First-principles data

Crystal; Space group; Case; Functional; Remark; Result; expt.
CoRh₃; Pm-3m, #221; uniaxial [110] strain of -0.75%; SevenNet-l3i5 (machine-learned potential); -; cell volume per atom 13.3 A^3/atom; -
TaTe₂; R3m, #160; at 6 gigapascals; HSE06+D3(BJ); -; "C13 42.42 GPa; C33 188.2 GPa; C44 54.41 GPa; ν_VRH 0.238"; -
NiNa₂Cl₅; I4mm, #107; -; hybrid DFT (HSE06); doubtful: it relaxed to a cell whose proportions differ from the given one's by over 8%; theoretical bandgap energy 1.59 eV; -
RhTeBr; P3m1, #156; -; DFT (LDA); -; "C33 27.39 GPa; C44 12.77 GPa; ν_VRH 0.292"; -
Nb2Co4AlGa; P4/mmm; P4/mmm order with 100% unlike pairs; PBEsol+DMFT; -; theoretical bandgap energy 0.00 eV; -
KNiRhCl6; P-31m; -; r2SCAN+rVV10; -; net magnetic moment μ 0.22 μB/atom; -
FeTe; I4/m, #87; -; hybrid DFT (HSE06); -; largest single-site spin moment (m_max) 3.381 μB; FeTe (P4/nmm): ordered moment = 2 μB (for Fe, approximate value, slight excess Fe, neutron diffraction)
VTi₂HfO₈; C222, #21; -; DFT (PBEsol); -; formation energy per atom -3.05 eV per atom; -
PtCo₇; Fm-3m, #225; +3% (001) biaxial strain; DFT (LDA); -; "N(E) within ~0.2 eV of EF 1.247 states/eV per atom; spin polarization near the Fermi level -68.22 %; largest single-site spin moment (m_max) 1.738 μB"; -
Ga4Al2N3AsP2; R3; +1.6% biaxial strain in the (0001) plane; BLYP; -; theoretical bandgap energy 0.00 eV; -
HP2-SiS2; P21/c; -; DFT (LDA); -; electron effective mass m* 0.94 mₑ; -
Bi₂SnHg; Fm-3m, #225; -; hybrid DFT (HSE06); -; cell volume per atom 28.3 A^3/atom; -
CuZrMg₂; Cmcm, #63; -; hybrid DFT (HSE06); doubtful: it includes the strain energy of another functional's geometry; formation energy per atom 0.01 eV per atom; -
InSb; P4₂/mnm, #136; -; DFT (PBEsol); -; cell volume per atom 36.7 A^3/atom; InSb (F-43m): volume = 33.85 Å³/atom (diffraction)
Ba2OTe; P4/nmm; -2% biaxial strain in the (001) plane; DFT (r2SCAN); -; "hole effective mass mh* harmonically averaged over directions 0.508 mₑ; median energy of optical transitions 5.963 eV; strain-induced change in total energy 9.360 meV per atom; mean in-plane stress (negative in compression) -2.274 GPa"; -
ZnGa2Se4; Fd-3m; -; HSE12; -; theoretical Eg^dir 1.881 eV; ZnGa2Se4 (defective stannite, I-42m): band gap = 2.44 eV (single crystal, 0 K, temperature-dependent optical absorption)
NaRb₂SbO₄; I-4, #82; -; hybrid DFT (HSE06); -; electron effective mass m* 0.46 mₑ; -
Au₈Fe₃; C2/m, #12; -; DFT (r2SCAN); -; net magnetic moment μ 0.92 μB/atom; -
GaTa₂Se₂; R-3m, #166; -1.5% (0001) biaxial strain; rev-vdW-DF2; -; cell volume per atom 19.3 A^3/atom; -
PtFe₅Cr; R3m, #160; -; DFT (r2SCAN); doubtful; formation energy per atom 0.13 eV per atom; -
Cu₂Au₃Ba; P6/mmm, #191; lattice fixed to that of BaPt₃Cu₂; HSEsol; -; incompressibility 157 GPa; -
Ga₂Ti₄GeC; P-3m1, #164; -; SevenNet-l3i5 (machine-learned potential); -; cell volume per atom 15.3 A^3/atom; -
AlMo₂Co₃; P4/mmm, #123; lattice fixed to that of Ti₃Mo₂Al; hybrid DFT (HSE06); -; theoretical bandgap energy 0.00 eV; -
Nb5W4Co; P4/mmm; -1.5% biaxial strain in the (100) plane; GAM; "not the ground state; doubtful"; N(E) within ~0.2 eV of EF 0.793 states/eV per atom; -